Simulation summary

ZrTiO₄ (zirconium titanate) (I4̄m2) / DFT (r2SCAN) / ΔH_f -3.48 eV per atom [experiment: ZrTiO4 (orthorhombic alpha-PbO2 type, disordered, Pbcn): formation enthalpy -2015 kJ/mol, or -3.481 eV/atom (powder, 298 K, oxide-melt solution calorimetry with tabulated oxide enthalpies)]
RbTaF₆ (rubidium hexafluorotantalate(V)) (P6₃22) / DFT (PBE) / magnetization M 0.00 μ_B/atom
Be₃NbN₃ (P3̄m1) / DFT (r2SCAN) / magnetization M 0.00 μ_B/atom
NiZr3Te6 (P-1) / DFT (r2SCAN) / calculated electronic band gap 0.00 eV
Zr₂CuC (P6₃/mmc) / DFT (r2SCAN) / calculated electronic band gap 0.00 eV
KNaO (I4122) / hybrid DFT (HSE06) / calculated E_g^dir 1.20 eV
MgZrS₂ (P6₃/mmc), no spin / DFT (r2SCAN) / G-modulus 70 GPa / Young's modulus 173 GPa
RbCuCl₃ (rubidium copper trichloride) (Pbcn) / DFT (r2SCAN) / density 3.27 g/cm³ / E_compound − E_competing phases -5 meV atom⁻¹ / cohesive energy 3.08 eV per atom
LuRhS₃ (Pnma) / DFT (r2SCAN) / volume 18.1 Å³/atom
CoIBr (I4122) / r2SCAN+U+rVV10 / volume 34.3 Å³/atom
Bh-ordered CoPt / DFT (r2SCAN) / calculated electronic band gap 0.00 eV [experiment: CoPt (phase not stated): band gap 0 eV (metallic, no gap)]
Na₂PtSb₂ (Cmcm), no spin / DFT (PBE) / ΔH_f -0.39 eV per atom
C4N4S (P-1) / r2SCAN+D4 / density 1.64 g/cm³ / E_compound − E_competing phases 495 meV atom⁻¹
CsFeTiO₄ (Pmma) / DFT (r2SCAN) / density 3.33 g/cm³ / cohesive energy 5.48 eV per atom
Lu₂MoO₆ (I4₁/acd) / DFT (r2SCAN) / density 8.16 g/cm³ / cohesive energy 6.62 eV per atom
GdCo₂In (Pmma) / DFT (r2SCAN) / density 8.79 g/cm³ / E_compound − E_competing phases 38 meV atom⁻¹ / cohesive energy 4.24 eV per atom / total DOS at the Fermi energy 0.60 per eV per atom
PrN (praseodymium mononitride) (P6₃mc) / DFT (r2SCAN) (remark: 4f levels left out) / calculated E_g^dir 1.97 eV [experiment: PrN (Fm-3m): smallest direct gap 1.03 eV (optical absorption edge)]
Sc₃Pt₅ (P6₃/mmc) / DFT (PBE) / ΔH_f -0.78 eV per atom
PtIBr (Pc) / r2SCAN+D4 / energy barrier for interlayer sliding 5.14 meV Å⁻² / sliding energy barrier (higher value if there are two interlayer gaps) 5.14 meV Å⁻²
CsLiLu₂O₄ (R3̄m) / hybrid DFT (HSE06) / calculated E_g^dir 4.36 eV / density 7.88 g/cm³ / E_compound − E_competing phases 73 meV atom⁻¹
U₃Ir₄Ge₄ (P4̄m2) / DFT (r2SCAN) / volume 19.3 Å³/atom
YNb₃O₆ (P6₃22) / DFT (PBE) / volume 13.2 Å³/atom
Be₂MnO₃ (Cc) / r2SCAN+U / maximum magnetic moment on an individual atom 3.92 Bohr magnetons / magnetic polarization J 0.00 T / lowest energy among non-FM spin configurations, referenced to FM -146 meV per magnetic atom
Li₂MnBr₄ (I4₁/amd) / r2SCAN+U+rVV10 / calculated electronic band gap 3.72 eV
Pt₇Pb (I4/mmm) / DFT (r2SCAN) / volume 16.2 Å³/atom
LaCuSiSe4 (I-4) / r2SCAN+rVV10 / calculated E_g^dir 0.60 eV
HfCoNi₂ (P6₃/mmc) / DFT (r2SCAN) (remark: the magnetic order is undecided) / maximum magnetic moment on an individual atom 1.03 Bohr magnetons / magnetic polarization J 0.19 T / magnitude of the spin polarization at the Fermi level 82 % / lowest energy among non-FM spin configurations, referenced to FM 4 meV per magnetic atom
FeRuP (Pnma) / DFT (r2SCAN) / volume 13.0 Å³/atom
Gd2O2Se (I4/mmm) / DFT (r2SCAN) / density 7.76 g/cm³ / E_compound − E_competing phases 35 meV atom⁻¹ / cohesive energy 6.55 eV per atom
LiCuO₂ (P2₁/c) / HSEsol / calculated E_g^dir 2.76 eV / density 4.85 g/cm³ / E_compound − E_competing phases 11 meV atom⁻¹
La₆Al₂CN (Fm3̄m) / DFT (r2SCAN) / density 5.50 g/cm³ / E_compound − E_competing phases 16 meV atom⁻¹ / cohesive energy 4.90 eV per atom / total DOS at the Fermi energy 0.49 per eV per atom
Li₂SiTeO₆ (C2) / r2SCAN+rVV10 / ΔH_f -2.10 eV per atom